Computed values

We ran HSEsol on CaLi2InS4 in No. 121 (on the lattice of CaAg2InS4) and found that its calculated band gap is 0.00 eV.

Experiment gives unstrained Sr3Ti2O7 (I4/mmm) a band gap of 3.44 eV (powder, 295 K, diffuse reflectance). We ran revM06 on Ruddlesden–Popper Sr3Ti2O7 in No. 139 (+0.8% biaxial strain in the (001) plane) and found that its calculated band gap is 5.42 eV.

We ran HSE12s on TaVGe in No. 129 and found that its calculated band gap is 0.00 eV.

We ran HSE06 on MgBeZn2Te4 in No. 160 (-2.4% biaxial strain in the (10-10) plane, other dimensions held) and found that its calculated band gap is 2.67 eV.

When RbNbSe3 in Cmc21 is calculated with r²SCANh, the calculated band gap is 0.54 eV.

When ordered Mg0.25Cd0.25Zn0.5Te in No. 82 is calculated with HISS, the calculated band gap is 2.61 eV.

When RhPdCu6 in P4/mmm is calculated with HSE06, the calculated band gap is 0.00 eV.

In the lab, unstrained MoTe2 (2H, P63/mmc) shows a band gap of 1.0 eV (indirect, bulk). When molybdenum ditelluride in No. 187 (+2% biaxial strain in the (0001) plane) is calculated with RS-DDH, the calculated band gap is 1.20 eV.

When MoAu2Cu in No. 99 is calculated with r2SCAN, the calculated band gap is 0.00 eV.

In the lab, ZnS (P63mc) shows a band gap of 3.91 eV (2H, 2 K, gap at Gamma). When 2H-zinc(II) sulfide is calculated with mBJ, the calculated band gap is 3.81 eV.

When SnGe in Pmma (at 4 GPa) is calculated with PBEsol, the calculated band gap is 0.00 eV.

We ran HISS on LaTiCu2Ga in I-4m2 (on the lattice of LaTiIr2Ga) and found that its calculated band gap is 0.00 eV.

We ran PBEsol on ordered CdS0.2Se0.2Te0.6 in No. 160 (remark: doubtful: the gap is so narrow that the bands may be crossed or inverted) and found that its calculated band gap is 0.11 eV.

When Sc3TiSn2N2 in No. 156 is calculated with HSE06, the calculated band gap is 0.00 eV.

When ordered Cd0.75Zn0.25Se in No. 121 is calculated with r²SCAN0, the calculated band gap is 2.60 eV.

When LiSe in P-1 is calculated with HSE06, the calculated band gap is 1.70 eV.